Sr2HfSnO6 [P4/mmm] by DFT (LDA) -> volume 13.2 Å³ per atom
Pt5SSe5Te4 [P3m1], -3% biaxial strain in the (0001) plane by PBE+D3(BJ) -> density of states within about 0.4 eV of the Fermi level 0.339 states/eV per atom, energy relative to the unstrained cell 19.82 meV/atom, mean in-plane stress, positive in tension -4.957 GPa
VSn2 [Fddd], +1.6% uniaxial strain along [010] by DFT-PBEsol -> longest distance from Sn to its first shell of neighbours 3.536 Å, mean transverse strain -0.434 %
CsBa2PBr2 [P-6m2] by SevenNet-l3i5 (machine-learned potential) -> elastic constant C44 9.45 GPa, Poisson's ratio (Hill average) 0.294, longitudinal speed of sound in a polycrystal 2.954 km/s, transverse speed of sound in a polycrystal 1.594 km/s, elastic Debye temperature 153.0 K
InGaSSe, sheet, isotropic in-plane strain of -0.5% by DFT-PBEsol -> ionization potential 6.09 eV
GaTaN2O [C2/m] by MACE-MPA-0 (machine-learned potential) -> volume 12.4 Å³ per atom
LiHgMnF6 [C2/c] by DFT-r2SCAN -> net magnetic moment 0.44 μB per atom
AgBiV4O12 [P-1] by HSE03 -> calculated smallest direct gap 2.503 eV
SrLaGaO4 [I4mm] by DFT-PBE -> calculated band gap 3.40 eV
cubic SrTiO3 [Pm-3m] by PW91 -> calculated band gap 1.82 eV [observed: band gap 3.25 eV (cubic perovskite)]
K2TaNbO6 [P4/mmm], ε_[001] = -1.2%, uniaxial by PET-OMat-S (machine-learned potential) -> volume 13.1 Å³ per atom
Ba3HfZr2O9 [Cmmm] by DFT-PBE -> lattice constant a 5.974 Å, lattice constant b 17.92 Å, lattice constant c 4.224 Å, density 6.732 g/cm³, mean distance to the nearest neighbour 2.281 Å, shortest distance from O to its first shell of neighbours 2.098 Å
Zr4CN3 [Pm-3m] by rSCAN -> density of states within about 0.2 eV of the Fermi level 0.279 states/eV per atom
SiC [P-6m2], ε_biax = +1.2% in the (0001) plane by DFT (LDA) -> volume 13.6 Å³ per atom [observed: unstrained SiC (R3m): volume 10.33 Å³/atom (diffraction)]
Mg2ZnO3 [P-3m1], ε_biax = -1.2% in the (0001) plane by DFT-r2SCAN -> mean electron effective mass 0.35 electron masses
In2AlSb3 [P-3m1] by DFT-r2SCAN -> density 6.463 g/cm³, mean distance to the nearest neighbour 2.945 Å, lattice constant a 4.240 Å, lattice constant c 10.27 Å, mean distance from the Al site to its 6 nearest neighbours 2.873 Å
SiSn [Cm], +0.75% uniaxial strain along [010] by GFN1-xTB (tight binding) -> energy relative to the unstrained cell 0.307 meV/atom, uniaxial stress, positive in tension 0.525 GPa
Ba2TiSnO6 [P4/mmm] by DFT-PBE -> calculated smallest direct gap 2.122 eV
Na3AgH4O4 [Cm], uniaxial ε_[010] = -2.25%, ε⊥ = 0 by HSE06@PBE -> calculated smallest direct gap 3.035 eV
TaNbN2 [Pmm2], at 6 GPa by MACE-MPA-0 (machine-learned potential) -> volume 10.8 Å³ per atom
HfTi3O8 [Immm] by DFT-PBEsol -> hole mass (harmonic mean over directions) 2.423 m_e
TaPbS2 [P63/mmc], ε_biax = -2.4% in the (0001) plane by DFT-PBE (remark: doubtful) -> energy relative to the unstrained cell 15.68 meV/atom
Fe2PtNi2 [Cm] by MACE-MPA-0 (machine-learned potential) (remark: without LO-TO splitting) -> highest zone-center phonon frequency 231 cm⁻¹
AlN by DFT-PBE -> lattice constant a 3.129 Å, lattice constant c 5.016 Å, density 3.201 g/cm³, mean distance to the nearest neighbour 1.902 Å, shortest distance from Al to another atom 1.902 Å [observed: a = 3.112 Å (wurtzite), density 3.26 g/cm³ (2H)]
TlInBi2F8 [Cm], ε_[100] = -0.5%, uniaxial by HSE06@PBE -> calculated band gap 4.24 eV
La4Y2O9 [C2/m], ε_biax = +1.6% in the (001) plane by PET-OMAD-S (machine-learned potential) (remark: doubtful: it relaxed to a cell whose proportions differ from the given one's by over 8%) -> energy relative to the unstrained cell 4.541 meV/atom, mean in-plane stress, positive in tension 2.904 GPa
TaVSe5 [Pmn21] by DFT-PBE -> density 4.260 g/cm³, mean distance to the nearest neighbour 2.331 Å, lattice constant a 4.657 Å, lattice constant b 6.973 Å, lattice constant c 15.04 Å, mean distance from the Se site to its first shell of neighbours 2.473 Å
CdNiCl4, sheet by DFT-PBE -> largest spin moment on one atom 1.479 μB
NaFeGaF6 [P321] by PBE+U -> formation energy -2.86 eV per atom
Fe3Co2Pd2 [R3m] by DFT-PBEsol -> net magnetic moment 1.70 μB per atom
L12 Fe3Al by EAM (force field) -> lowest optical phonon at the zone centre (negative if imaginary) 153.0 cm⁻¹
CrMoN2 [P-3m1] by DFT-PBEsol -> lowest optical phonon at the zone centre (negative if imaginary) 183.2 cm⁻¹